PBE+D3 predicts that tetragonal Ni₃P has a total magnetic moment per atom of 0.0 μB per atom.
optB86b-vdW predicts that Sn₃Zr₅ [P6₃/mcm, hexagonal] has a formation energy per atom of -0.6 eV atom⁻¹. Experimentally, it has a formation enthalpy of -569.6 kJ/mol, or -0.7379 eV/atom (direct synthesis calorimetry).
LAK predicts that sphene (CaO₅SiTi) [C2/c, monoclinic] has a formation energy per atom of -3.3 eV atom⁻¹. Measurements on CaO5SiTi (sphene) find a formation enthalpy of -2603.3 kJ/mol (298 K).
revPBE gives CuNb₃O₈ [P2₁/c, monoclinic] a calculated energy band gap of 0.8 eV. Experimentally, CuNb3O8 (P21/c) has a band gap of 1.3 eV (300 K).
r2SCAN+D4 gives anti-CdCl2-type CY₂ a total magnetic moment per atom of 0.1 μB per atom.
r2SCAN+D3 predicts that Heusler CuRh₂Sn [Fm3̄m, cubic] has a formation energy per atom of -0.4 eV atom⁻¹.
BLYP predicts that clinopyroxene CrGe₂LiO₆ [P2₁/c, monoclinic] has a spin moment of chromium of 2.33 μ_B. Experimentally, it has an ordered moment of 2.33 μB (for Cr).
B3LYP predicts that wurtzite AlN [P63mc] (on the r2SCAN structure) has a calculated energy band gap of 6.2 eV. When it is measured, the band gap is 6.2 eV (wurtzite, 300 K, direct).
PBE+D3 predicts that tetragonal LaC2 [I4/mmm] has an a of 3.912 Å and a lattice parameter c of 6.542 Å. Measurements on it find a = 3.939, c = 6.579 Å.
B3LYP predicts that Al₂MgO₄ spinel (r2SCAN-optimized structure) has a calculated direct band gap of 7.68 eV.
optB86b-vdW gives La3CuGeSe7 [P63] an a of 10.701 Å and a lattice parameter c of 6.145 Å. When it is measured, a = 10.62 Å (hexagonal).
B3LYP gives ScF3 [Pm-3m] a calculated energy band gap of 8.8 eV.
DD-r2SCANH with spin-orbit coupling gives sulvanite-type Cu₃NbSe₄ (r2SCAN-optimized structure) a calculated direct band gap of 2.88 eV. Experimentally, it has a smallest direct gap of 2.45 eV (powder, optical absorption).
r2SCAN meta-GGA predicts that Heusler Co₂GaV has a spin moment of cobalt of 1.12 μ_B and a spin moment of vanadium of 0.01 μ_B.
HSE06+D3 predicts that BiTe₂Tl [R3̄m, rhombohedral] has an a of 4.447 Å and a lattice parameter c of 23.053 Å. Experimentally, BiTe2Tl (R-3m) has a = 4.509, c = 23.13 Å (F5_1).
revPBE+D3 predicts that OU [Fm3̄m, cubic] has a calculated energy band gap of 0.0 eV.
r2SCAN+D3 gives hexagonal B₂V a bulk elastic modulus of 305 GPa. In the lab, it shows a bulk modulus of 322 GPa.
revPBE+D3 predicts that CuH [P63mc] has a C33 of 186 GPa, a C44 of 38.6 GPa and a C66 of 36.7 GPa.
GGA-PBEsol gives alpha-Bi₂Mo₃O₁₂ (remark: of the electrons alone, at long wavelengths) a refractive index n of 2.39 and a linear birefringence of 0.159.
RPBE predicts that AlHO₂ [Pmn2₁, orthorhombic] has an a of 2.881 Å, a b of 4.332 Å and a lattice parameter c of 4.836 Å. Experimentally, it has a = 2.832, b = 4.224, c = 4.713 Å (diffraction, on the paper's own axes).
revTPSS predicts that zinc blende GaN (remark: without LO-TO splitting) has a highest optical phonon frequency at Γ of 530 cm-1. Experimentally, it has a highest zone-centre phonon of 552 cm⁻¹.
optB86b-vdW gives rutile-type O₂Ru an a of 4.490 Å and a lattice parameter c of 3.116 Å. Experiment gives O2Ru (P42/mnm) a = 4.51, c = 3.11 Å (tetragonal).
rVV10 gives B₈Cd₁₂Ge₁₇O₅₈ [P4̄, tetragonal] a cell volume per atom of 12 A^3/atom. In the lab, it shows a volume of 11.02 Å³/atom (293 K, diffraction).
GGA-PBE predicts that B2 GdRh has a cell volume per atom of 21 A^3/atom. When it is measured, the volume is 20.27 Å³/atom (diffraction).